{"formula": "SnC2O6", "sg": "C222", "xc": "r²SCAN", "calculated band gap [eV]": 2.89}
{"formula": "monoclinic AlScSi2O7", "sg": "C2", "case": "biaxially strained by -1.5% in the (100) plane", "xc": "HSE06", "calculated band gap [eV]": 6.43}
{"formula": "monoclinic scandium copper indium oxide ScCu2InO4", "sg": "C2/m", "xc": "GGA-PBEsol", "calculated band gap [eV]": 1.15}
{"formula": "orthorhombic hafnium vanadium oxide HfVO4", "sg": "Cmmm", "xc": "GGA-PBE", "calculated band gap [eV]": 0.00}
{"formula": "Sn6Ge3Si", "sg": "R3m", "case": "+0.8% biaxial strain in the (0001) plane", "xc": "PBE+SOC", "calculated band gap [eV]": 0.00}
{"formula": "tetragonal indium gallium scandium nitride InGa2ScN4", "sg": "P-42m", "xc": "HSE06", "calculated band gap [eV]": 2.97}
{"formula": "Ruddlesden-Popper Ba2PbO4", "sg": "I4/mmm", "xc": "LAK", "calculated band gap [eV]": 1.69, "observed": "optical gap = 1.45 eV (from a Tauc plot, at an unstated temperature, by diffuse reflectance, on a powder)"}
{"formula": "stishovite (silicon dioxide)", "xc": "HSE06", "calculated band gap [eV]": 7.24, "observed": "optical gap = 8.75 eV (single crystal, 290 K, optical absorption threshold)"}
{"formula": "trigonal Ba2OTe", "sg": "P3m1", "xc": "HSE06@PBE", "calculated band gap [eV]": 1.96, "observed": "Ba2OTe (P4/nmm): optical gap = 3.0 eV (approximate value)"}
{"formula": "AlGa3O6", "sg": "Cm", "xc": "PW91", "calculated band gap [eV]": 2.36, "observed": "Al0.5Ga1.5O3 (alloy, monoclinic beta, C2/m): band gap = 5.15 eV (film, XPS energy loss onset)"}
{"formula": "trigonal zirconium molybdenum nitride ZrMoN2", "sg": "P-3m1", "case": "P-3m1-type order, 25% pairs of dissimilar atoms", "xc": "MS2", "calculated band gap [eV]": 0.00}
{"formula": "hexagonal In2PCl", "sg": "P-6m2", "xc": "GLLB-SC", "calculated band gap [eV]": 1.77}